Simulation summary

ScAlIn2O6 (R3); PBE; atomic volume: 12 Å3/atom
vanadium mononitride (VN) (No. 194), P63/mmc starting geometry; GFN1-xTB (tight binding); atomic volume: 8 Å3/atom; vs experiment: VN (Fm-3m): volume = 8.79 Å³/atom (diffraction)
Al₃PAs₂ (No. 36); PET-OMat-S (machine-learned potential); atomic volume: 23 Å3/atom
cubic perovskite BZO, -2.25% equibiaxial strain in (001); rigid-ion Morse (force field); atomic volume: 14 Å3/atom; vs experiment: unstrained BaZrO3 (Pm-3m): volume = 14.73 Å³/atom (diffraction)
Ge₃P₄ (No. 159); PBEsol; atomic volume: 21 Å3/atom
In₃GaO₆ (No. 146), +1% equibiaxial strain in (0001); PBE; atomic volume: 13 Å3/atom
Fe₉PtSn₂ (No. 65), [100] axis strained uniaxially by +2.4%; MACE-MPA-0 (machine-learned potential); atomic volume: 14 Å3/atom
InGaO₃ (No. 161); LDA; atomic volume: 11 Å3/atom; vs experiment: InGaO3 (P63/mmc): volume = 11.42 Å³/atom (diffraction)